Simulation summary

Crystal & Symmetry & Theory & Result & expt. \\
\hline
PbTe₃Tl₄ & I4/mcm & DFT (r2SCAN) & calculated lowest direct bandgap 0.45 eV & band gap = 0.19 eV (tetragonal, single crystal, ellipsometry / UV-vis diffuse reflectance) \\
BrCl & C2/m & hybrid DFT (HSE06) & calculated lowest direct bandgap 1.30 eV & - \\
Cl₄Li₂Pd & Cmce & hybrid DFT (HSE06) & calculated lowest direct bandgap 3.16 eV; density 3.01 g/cm³; energy above the convex hull of competing phases 29 meV/atom & - \\
AgBrHgS & P2/m & hybrid DFT (HSE06) & calculated lowest direct bandgap 2.29 eV & - \\